Task: estimate the LDA result for a 2D slab of S2Sn.
Answer: calculated smallest direct gap 1.759 eV

Q: What does HSE06@PBE give for HfLi2MoO6 (space group No. 146) (-1.5% uniaxial strain along [0001])?
A: The calculated band gap is 4.39 eV.

Task: estimate the LDA result for Re2S3Te (space group P3m1) (on the lattice of W2S3Te).
Answer: calculated band gap 0.00 eV

Task: estimate the GGA-PBE result for BaHf2O6Sr (space group No. 123).
Answer: lattice constant a 4.179 Å, lattice constant c 8.358 Å, density 7.710 g/cm³, mean distance to the nearest neighbour 2.253 Å, shortest distance from O to its first shell of neighbours 2.061 Å and longest distance from O to its first shell of neighbours 2.118 Å

Q: What does Tersoff (force field) give for wurtzite AsGa (-1.2% biaxial strain in the (0001) plane)?
A: The energy relative to the unstrained cell is 2.878 meV/atom and the mean in-plane stress, positive in tension is -1.722 GPa.

Q: What does GGA-PBEsol give for orthorhombic InS (space group No. 58) (-1.5% biaxial strain in the (001) plane)?
A: The volume is 22.5 Å³ per atom.
In experiments on unstrained InS (Pnnm), the volume is 23.29 Å³/atom (diffraction).

Q: What does HSE give for HfPt2S8Sn (space group No. 12)?
A: The calculated smallest direct gap is 1.660 eV.

Q: What does GGA-PBEsol give for GeS (space group No. 160) (-3% biaxial strain in the (0001) plane)?
A: The energy relative to the unstrained cell is 14.27 meV/atom and the mean in-plane stress, positive in tension is -3.962 GPa.

Task: estimate the r²SCAN result for GeO6Ti2 (space group No. 21).
Answer: calculated smallest direct gap 4.127 eV

Q: What does GGA-PBEsol give for Co2PtSi6 (space group No. 71)?
A: The energy of formation is -0.57 eV per atom.

Task: estimate the GFN1-xTB (tight binding) result for GeN8Si5 (space group No. 166).
Answer: volume 9.2 Å³ per atom

Task: estimate the vdW-DF-cx result for Cu2Se2Tl (space group No. 139).
Answer: energy of formation -0.20 eV per atom
When Cu2Se2Tl (I4/mmm) is measured, the formation enthalpy is -118.6 kJ/mol, or -0.2459 eV/atom (298 K, EMF of cells with a Cu+ solid electrolyte).

Task: estimate the GGA-PBEsol result for Cd2MgTe3 (space group No. 156).
Answer: bulk modulus 40 GPa

Task: estimate the GGA-PBE result for Al2As3In (space group No. 44).
Answer: shear modulus (Hill average) 34.48 GPa and Young's modulus (Hill average) 86.95 GPa

Q: What does PBE0@PBE give for Ga2O3 (space group No. 148) (+2.4% uniaxial strain along [0001], other dimensions held)?
A: The calculated smallest direct gap is 5.161 eV.
When unstrained Ga2O3 (β, C2/m) is measured, the smallest direct gap is 4.9 eV (ARPES).

Q: What does GFN1-xTB (tight binding) give for Mo3S8Ta (space group No. 25) (-2.4% uniaxial strain along [001]) (remark: doubtful: it relaxed to a cell whose proportions differ from the given one's by over 8%)?
A: The density of states within about 0.4 eV of the Fermi level is 0.297 states/eV per atom, the energy relative to the unstrained cell is 4.814 meV/atom and the uniaxial stress, positive in tension is -3.696 GPa.

Q: What does GGA-PBEsol give for β-NaFeO2-type GeN2Zn (-1.5% biaxial strain in the (001) plane)?
A: The mean electron mass is 0.19 electron masses.

Task: estimate the GFN1-xTB (tight binding) result for wurtzite SiGe (space group P63mc) (+1% biaxial strain in the (0001) plane).
Answer: energy relative to the unstrained cell 2.307 meV/atom and mean in-plane stress, positive in tension 1.564 GPa

Task: estimate the rSCAN result for a sheet of PbZrBr6 (+3% biaxial strain in its plane).
Answer: electron affinity 4.35 eV

Task: estimate the optB88-vdW result for AgAl5S8 (space group F-43m) (at 3 GPa).
Answer: hole mass (harmonic mean over directions) 0.995 m_e

Q: What does r²SCAN give for Na2NiO2 (space group No. 71) (+3% uniaxial strain along [100], other dimensions held)?
A: The energy relative to the unstrained cell is 8.548 meV/atom and the uniaxial stress, positive in tension is 7.387 GPa.

Task: estimate the LDA result for Y3GaAlN5 (space group Cm).
Answer: hole mass (harmonic mean over directions) 0.508 m_e

Task: estimate the WC result for NbSnTe8Zr2 (space group No. 10).
Answer: energy of formation -0.56 eV per atom

Task: estimate the PET-OMat-S (machine-learned potential) result for NbO6Sr2Ti (space group No. 123).
Answer: lowest optical phonon at the zone centre (negative if imaginary) 85.26 cm⁻¹